{"formula": "In3Al2P4As", "sg": "Imm2", "xc": "PET-OMat-S (machine-learned potential)", "formation energy [eV/atom]": -0.36}
{"formula": "TaRu", "sg": "Cmcm", "xc": "r²SCAN", "volume [Å³/atom]": 16.1, "experimental value": "TaRu (P4/mmm): volume 15.37 Å³/atom (diffraction)"}
{"formula": "BeCdSiO4", "sg": "I-4", "case": "on the lattice of BeCdGeO4", "xc": "GW (G0W0@r2SCAN)", "calculated band gap [eV]": 5.07}
{"formula": "ordered ZrCuGe0.5Si0.5Sb", "sg": "P-4m2", "xc": "GGA-PBEsol", "elastic constant C33 [GPa]": 131.8, "elastic constant C44 [GPa]": 58.38, "Poisson's ratio (Hill average)": 0.292, "longitudinal speed of sound in a polycrystal [km/s]": 4.998, "transverse speed of sound in a polycrystal [km/s]": 2.709, "elastic Debye temperature [K]": 344.0}
{"formula": "CuPtCo2O4", "sg": "P2/c", "case": "at 6 GPa", "xc": "TM", "density of states within about 0.4 eV of the Fermi level [states/eV per atom]": 0.302}
{"formula": "Cs2SrCdSb2", "sg": "P-4m2", "xc": "GGA-PBEsol", "elastic Debye temperature [K]": 134.8}
{"formula": "ScBiO4", "sg": "Cmmm", "case": "-0.5% biaxial strain in the (010) plane", "xc": "evGW0@r2SCAN", "calculated smallest direct gap [eV]": 2.228, "median energy of the optical transitions [eV]": 8.645}
{"formula": "TlYbS2", "sg": "P63/mmc", "case": "on the lattice of CsYbS2", "xc": "GGA-PBEsol", "elastic constant C33 [GPa]": 62.45, "elastic constant C44 [GPa]": 10.27, "Poisson's ratio (Hill average)": 0.245, "longitudinal speed of sound in a polycrystal [km/s]": 2.843, "transverse speed of sound in a polycrystal [km/s]": 1.653, "elastic Debye temperature [K]": 182.3}
{"formula": "Co2Pt2PdNi", "sg": "P4mm", "case": "-1.5% biaxial strain in the (001) plane", "xc": "EAM (force field)", "volume [Å³/atom]": 12.8}
{"formula": "Pb2SnCdTe4", "sg": "R-3m", "xc": "N12-SX", "calculated band gap [eV]": 0.53}
{"formula": "Ga5Sb2AsTe3", "sg": "Pmm2", "xc": "HISS", "calculated band gap [eV]": 0.69}
{"formula": "Zr2SiGeO8", "sg": "I-4m2", "xc": "GGA-PBEsol", "hole mass (harmonic mean over directions) [m_e]": 2.720, "median energy of the optical transitions [eV]": 8.460}
{"formula": "Ca2MnN3", "sg": "P-1", "xc": "PET-OMat-S (machine-learned potential)", "formation energy [eV/atom]": -0.92}
{"formula": "Mg2PbZnS4", "sg": "P3m1", "xc": "MACE-MPA-0 (machine-learned potential)", "remark": "without LO-TO splitting", "highest zone-center phonon [cm-1]": 345}
{"formula": "MgZn5S6", "sg": "P3m1", "xc": "PBE0@PBE", "calculated band gap [eV]": 4.22}
{"formula": "AuCl3", "sg": "P21/c", "case": "+2% biaxial strain in the (001) plane", "xc": "MACE-MPA-0+D3(BJ) (machine-learned potential)", "volume [Å³/atom]": 27.3, "experimental value": "unstrained AuCl3 (P21/c): volume 26.81 Å³/atom (diffraction)"}
{"formula": "Mn3NP", "sg": "Cmcm", "xc": "HSE", "calculated band gap [eV]": 0.00}
{"formula": "CsKGe2Sb2", "sg": "P3m1", "case": "on the lattice of CsKGe2As2", "xc": "GGA-PBEsol", "onset of strong absorption (10 per μm) [eV]": 1.710, "reflectance at 589 nm [%]": 44.72, "refractive index at 589 nm": 4.813, "extinction coefficient at 589 nm": 1.016, "refractive index at 193 nm": 0.962, "extinction coefficient at 193 nm": 1.889}
{"formula": "VWO5", "sg": "C2/c", "xc": "r²SCAN", "density [g/cm³]": 5.252, "mean distance to the nearest neighbour [Å]": 1.779, "lattice constant a [Å]": 7.668, "lattice constant b [Å]": 7.921, "lattice constant c [Å]": 7.430, "β of the conventional cell [°]": 118.1}
{"formula": "PdGa2F8", "sg": "C2/m", "xc": "vdW-DF3-opt1", "remark": "doubtful: a missing or small moment may come from starting with too little spin, or none", "calculated smallest direct gap [eV]": 0.425}
{"formula": "TiGa7", "sg": "Fm-3m", "case": "on the lattice of TiAl7", "xc": "GGA-PBEsol", "density of states within about 0.2 eV of the Fermi level [states/eV per atom]": 0.511}
{"formula": "Mg3CdF8", "sg": "Cmmm", "case": "+3% biaxial strain in the (100) plane", "xc": "GGA-PBEsol", "volume [Å³/atom]": 12.5}
{"formula": "Y5ScAl2O2", "sg": "Amm2", "xc": "GGA-PBEsol", "density [g/cm³]": 4.726, "mean distance to the nearest neighbour [Å]": 2.483, "lattice constant a [Å]": 9.249, "lattice constant b [Å]": 3.546, "lattice constant c [Å]": 12.33, "mean distance from the Al site to its 8 nearest neighbours [Å]": 3.048}
{"formula": "Ge2S3", "sg": "Pnma", "xc": "rev-vdW-DF2", "volume [Å³/atom]": 20.4}
{"formula": "LaLuCu2Ni2", "sg": "P-3m1", "xc": "r²SCAN", "density of states within about 0.2 eV of the Fermi level [states/eV per atom]": 0.588}
{"formula": "CaSn2S3", "sg": "P-3m1", "xc": "r2SCAN+SOC", "hole mass (harmonic mean over directions) [m_e]": 0.200}
{"formula": "CsCa2BiO5", "sg": "Immm", "xc": "TASK", "electron effective mass [m_e]": 0.74}
{"formula": "Sn2Se", "sg": "P63/mmc", "xc": "r²SCAN", "volume [Å³/atom]": 26.5}
{"formula": "Co2Pt5Ni3", "sg": "C2/m", "xc": "EAM (force field)", "volume [Å³/atom]": 12.7}
{"formula": "VReSe4", "sg": "Cm", "case": "at 4 GPa", "xc": "rVV10", "volume [Å³/atom]": 19.5}
{"formula": "triclinic tetrathiafulvalene (C6H4S4)", "case": "at 0.5 GPa", "xc": "PBEsol+D3(BJ)", "hole mass (harmonic mean over directions) [m_e]": 2.318}
{"formula": "MnRhCoSi", "sg": "F-43m", "xc": "r²SCAN", "lowest optical phonon at the zone centre (negative if imaginary) [cm⁻¹]": 230.3}